## rock-salt NbC (space group Fm-3m)
PBE results
net magnetization: 0.00 μB per atom

## tetragonal thallium indium diselenide (space group I4/mcm)
revPBE results
lattice constant a: 8.473 Å
lattice parameter c: 7.057 Å
experiment: a = 8.075, c = 6.847 Å (diffraction)

## B1 potassium bromide
AM05 results
lattice constant a: 6.666 Å
experiment: a = 6.6 Å (NaCl type, 298 K)

## chalcopyrite lithium gallium telluride (space group I-42d), lattice parameters and atomic positions from r2SCAN+rVV10
HISS results
calculated band gap: 2.73 eV
experiment: band gap = 2.41 eV (chalcopyrite, single crystal, 298 K)

## monoclinic CuBa₂TeO₆ (space group C2/m)
r2SCAN0 results
V/N: 13.9 Å3/atom
experiment: CuBa2TeO6 (I4/m): volume = 13.50 Å³/atom (diffraction)

## rock-salt RbBr (space group Fm-3m)
PBEsol results
K0: 14 GPa
experiment: bulk modulus = 13.8 GPa

## rhombohedral perovskite cesium germanium trichloride, lattice parameters and atomic positions from r2SCAN+rVV10
G₀W₀@r2SCAN results
calculated minimum vertical gap between the valence and conduction bands: 3.44 eV

## ε-iron monosilicide (space group P2₁3)
HSEsol results
calculated band gap: 0.29 eV
experiment: band gap = 0.05 eV (B20, at low temperature, approximate)

## perovskite potassium trifluorozincate (space group Pm-3m)
PBE+D3 results
C33: 126 GPa
C44: 32.8 GPa
C66: 32.8 GPa
experiment: C44 = 38.1 GPa

## szomolnokite (FeSO₄·H₂O)
PBE results
V/N: 10.7 Å3/atom
experiment: volume = 10.12 Å³/atom (diffraction)

## 2H-tin(IV) sulfide (space group P-3m1)
r2SCAN+rVV10 results
formation energy per atom: -0.52 eV per atom
experiment: formation enthalpy = -36.7 kcal/mol (298 K)

## tetragonal Au₂Zr (space group I4/mmm)
r2SCANh results
spin contribution to the Zr magnetic moment: 0.28 μ_B

## PbFCl-type bismuth oxide bromide
PBEsol results
remark: the highest polar mode's
νTO(Γ): 461 1/cm

## Gd(NO3)(OH)2 (space group P21)
optB86b-vdW results
remark: in its own antiferromagnetic order
net magnetization: 0.00 μB per atom

## CoP2 (space group P21/c)
B3LYP results
formation energy per atom: -0.34 eV per atom

## alpha-beryllium hydride
LDA results
formation energy per atom: -0.14 eV per atom
experiment: BeH2 (phase not stated): formation enthalpy = -19 kJ/mol, or -0.0656 eV/atom (298 K)

## B2 ScCu (space group Pm-3m)
PBE results
lattice constant a: 3.259 Å
experiment: a = 3.257 Å (experimental lattice constant quoted from earlier work)

## cubic strontium fluoride
HSEsol results
calculated minimum vertical gap between the valence and conduction bands: 9.15 eV

## rhombohedral SrNa₂GeS₄ (space group R3c)
rev-vdW-DF2 results
V/N: 23.2 Å3/atom
experiment: volume = 23.15 Å³/atom (296 K, diffraction)

## monoclinic gallium(II) telluride (space group C2/m)
MS2 results
lattice constant a: 18.179 Å
b: 4.074 Å
lattice parameter c: 10.763 Å
∠(a, c): 107.53 deg
experiment: a = 17.404, b = 4.077, c = 10.456 Å (on the paper's own axes)

## laurite (ruthenium disulphide)
HSE06 results
formation energy per atom: -0.81 eV per atom
experiment: formation enthalpy = -47 kcal/mol (298 K)

## CaC2-type potassium dioxide
rVV10 results
V/N: 16.5 Å3/atom
experiment: volume = 18.16 Å³/atom (diffraction)

## cubic Al₂Ca₃Si₃O₁₂ (space group Ia-3d)
revPBE+D3 results
static dielectric constant: 9.0
experiment: static permittivity = 7.6 (grossularite garnet)

## monoclinic MnCoNiLi₃O₆ (space group C2)
r2SCAN+U, harmonic results
remark: with Born charges and ε∞ in PBEsol+U
highest vibrational frequency at Γ including longitudinal-transverse optical splitting: 663 1/cm